{"compound": "Ag4 K2 S3", "space_group": "P-42m, No. 111", "observed": "Ag4 K2 S3 (C2/m): volume 22.82 Å³/atom (diffraction)", "method": "PBE", "cell volume per atom [Å³ per atom]": 47.4}
{"compound": "Ba3 O9 Re2", "space_group": "R-3m, No. 166", "method": "r2SCAN", "ΔEf [eV per atom]": -2.51}
{"compound": "Ce1 O4 P1", "space_group": "Cmcm, No. 63", "observed": "Ce1 O4 P1 (P21/c): density 5.22 g/cm³ (298 K)", "method": "r²SCAN+U", "D_calc [g cm⁻³]": 4.75, "decomposition energy (negative if stable) [meV per atom]": 21}
{"compound": "Au1 Cd1 Cs1", "space_group": "Imm2, No. 44", "method": "r²SCANh", "ΔEf [eV per atom]": -0.15}
{"compound": "B6 Si1", "space_group": "R-3m, No. 166", "observed": "B6 Si1 (phase not stated): formation enthalpy -122 kJ/mol, or -0.181 eV/atom", "method": "PBE", "ΔEf [eV per atom]": 0.06}
{"compound": "B6 Pb1", "space_group": "Pm-3m, No. 221", "method": "r2SCAN", "modulus of elasticity in shear [GPa]": 94, "Young's modulus [GPa]": 234}
{"compound": "monazite-type SrSeO4", "method": "r2SCAN", "net spin moment [μ_B/atom]": 0.00}
{"compound": "Ge1 Te2", "space_group": "I-42d, No. 122", "method": "r²SCAN+rVV10", "cell volume per atom [Å³ per atom]": 33.8}
{"compound": "Cs1 F6 Mn2", "space_group": "Pmmm, No. 47", "method": "r²SCAN+U", "cell volume per atom [Å³ per atom]": 15.7}
{"compound": "Cs1 Fe1 O8 W2", "space_group": "P-3m1, No. 164", "method": "r²SCAN+U", "net spin moment [μ_B/atom]": 0.00}
{"compound": "Pt2CuZn", "space_group": "P4/mmm", "method": "r2SCAN", "modulus of elasticity in shear [GPa]": 65, "Young's modulus [GPa]": 177}
{"compound": "LuScO3", "space_group": "R3c", "method": "PBE", "net spin moment [μ_B/atom]": 0.00}